Computed values

PET-MAD-S 1.6 (machine-learned potential) gives rhombohedral Sc<sub>4</sub>RhAu<sub>2</sub>Ga (No. 166) (at a pressure of 1.5 GPa) a mean atomic volume of 18.3 Å^3/atom. PET-OMAD-S (machine-learned potential) gives V3Ga3Al2 (Pmmm) a mean atomic volume of 13.9 Å^3/atom. BEEF-vdW predicts that tetragonal NbNiNO (No. 129) has a mean atomic volume of 9.7 Å^3/atom. DFT-PBEsol predicts that trigonal BaSrCo<sub>4</sub>O<sub>8</sub> (No. 147) (under uniaxial strain of -3% in the [0001] direction) has a mean atomic volume of 13.7 Å^3/atom. PET-OMAD-S (machine-learned potential) gives Al5N2As2Sb (R3m) a mean atomic volume of 18.2 Å^3/atom. DFT (r2SCAN) predicts that Rb2Na3Br5 (C2/m) has a mean atomic volume of 32.5 Å^3/atom. In experiments on C10H8I2N2Pt (C2/c) at ambient pressure, the volume is 13.24 Å³/atom (295 K, diffraction). r2SCAN+D3(BJ) gives C10H8I2N2Pt (C2/c) (at 2 GPa) a mean atomic volume of 11.5 Å^3/atom. PET-MAD-S 1.6 (machine-learned potential) predicts that ZrCu3S4 (P-43m) (-0.5% biaxial strain in the (001) plane) has a mean atomic volume of 21.1 Å^3/atom. HISS predicts that hexagonal CrWPt<sub>6</sub> (No. 187) (remark: doubtful: the cells may be in different spin or electronic states, so their differences needn't come from the stated change) has a mean atomic volume of 15.0 Å^3/atom. HSE06+D3(BJ) gives trigonal GeGaSbSe (No. 156) a mean atomic volume of 25.8 Å^3/atom. DFT-PBEsol predicts that Cu4Se (P-421c) has a mean atomic volume of 14.0 Å^3/atom. DFT-PBEsol predicts that orthorhombic Ta<sub>3</sub>VCo<sub>2</sub> (No. 42) (under uniaxial strain of +0.5% in the [001] direction) has a mean atomic volume of 14.4 Å^3/atom.